First-principles data

Task: estimate the r2SCAN meta-GGA result for antiperovskite lithium oxybromide.
Answer: electron density of states mass 1.0 m_e, effective density of conduction states at 300 K 2.7e+19 per cm³, distance to the next conduction band 1.44 eV, hole mass 1.4 m_e, hole density of states mass 5.1 m_e and effective density of valence states at 300 K 2.9e+20 per cm³

Q: What does r2SCAN+rVV10 give for uzonite (tetraarsenic pentasulfide)?
A: The volume is 25.2 Å³ per atom.
Experiment gives it a volume of 25.17 Å³/atom (diffraction).

Task: estimate the r2SCAN meta-GGA result for Ca$_2$Au$_7$Ga (space group P$\bar{4}$m2, No. 115).
Answer: states at the Fermi level per eV per atom of its element (Ca 3d) 0.23, states at the Fermi level per eV per atom of its element (Au 5d) 0.063, states at the Fermi level per eV per atom of its element (Ga 4s) 0.087 and states at the Fermi level per eV per atom of its element (Ga 4p) 0.49

Task: estimate the r2SCAN+U+rVV10 result for TlAuVCl6 (space group P1).
Answer: other spins edge below the valence band top 0.19 eV and other spins edge above the conduction band bottom 1.01 eV